Calculated properties

Calculations on YRuCu in Pnma, orthorhombic with r²SCAN yield a root mean square Fermi velocity of 2.21 10⁵ m/s, an ωp,a of 1.27 eV, a plasma frequency for light polarized along b of 2.00 eV and an intraband plasma frequency for c-axis polarisation of 1.54 eV.
With r²SCAN, we obtain for LaTiN2 in Pmmn, orthorhombic a magnetic moment per atom of 0.00 μB per atom.
As measured, Mn5O8 (C2/m) has a volume of 10.42 Å³/atom (diffraction). With r2SCAN+U, we obtain for Mn5O8 in C2/m, monoclinic a volume per atom of 10.5 Å³ per atom.
With HSE06, we obtain for CuGa2AsSe2 in I-4m2 a κL along a at 300 K (HSE06, BTE) of 9.75 W/(m·K), a HSE06 phonon thermal conductivity in the b direction at 300 K from Boltzmann transport theory of 9.75 W/(m·K), a c-axis lattice thermal conductivity at 300 K from the Boltzmann transport equation with HSE06 of 6.22 W/(m·K), a phonon MFP at 50% of cumulative κL at 300 K from the HSE06 Boltzmann transport equation of 119.3 nm, an orientation-averaged phonon thermal conductivity at 300 K excluding phonon-isotope scattering (BTE with the HSE06 hybrid functional) of 8.68 W/(m·K) and a τ_4ph⁻¹/τ_tot⁻¹ for heat-carrying phonons at T = 300 K (HSE06, Boltzmann equation) of 13.0 %.
With r²SCAN, we obtain for berlinite (AlPO4) in P3121 a magnetic moment per atom of 0.00 μB per atom.
With HSEsol, we obtain for Ba4In6O13 in Iba2, orthorhombic a calculated direct gap Eg^dir of 1.68 eV, a density of 6.83 g/cm^3 and an energy above the lowest-energy combination of other phases of 34 meV atom⁻¹.
Calculations on Mg2NbN3 in P21/c with HSE06 yield a calculated direct gap Eg^dir of 2.38 eV.
With GGA-PBEsol, we obtain for Ni3GeS in Pmc21, orthorhombic a magnetic moment per atom of 0.00 μB per atom.
With r²SCAN, we obtain for the (112) surface of NaErMo2O8 in I-4 a surface energy σ of 0.61 J/m².
With linear response in r2SCAN, we obtain for Ti2CuSi2 in C2/m a λep of 0.29.
With r²SCAN, we obtain for L21 Co2HfGa a calculated band-gap energy of 0.00 eV.
Calculations on BaGa2As2 in P21/c, monoclinic with r2SCAN+rVV10 yield an E_f of -0.81 eV/atom.
With r²SCAN, we obtain for Heusler MgNi2Sn a density of 7.59 g/cm^3, an energy above the lowest-energy combination of other phases of 14 meV atom⁻¹, an atomization energy per atom of 3.78 eV/atom and a Fermi-level density of states of 0.48 per eV per atom.
Calculations on Ba2W3O10 in C2/m, monoclinic with r²SCAN yield an E_f of -2.67 eV/atom.
Calculations on Sb16Se21S3 in P-1, triclinic with r2SCAN with independent particles and HSE06's gap yield a spread of the absorption onset energy E_onset between polarisations of 0.17 eV, an ε∞ (IPA) of 16.63, a theoretical maximum solar cell efficiency for a film 500 nm thick of 30.7 % and an optical absorption coefficient α at 589 nm of 29.28 per μm.
With HSE06, we obtain for Mg3Ga2Se6 in C2 a calculated band-gap energy of 2.53 eV.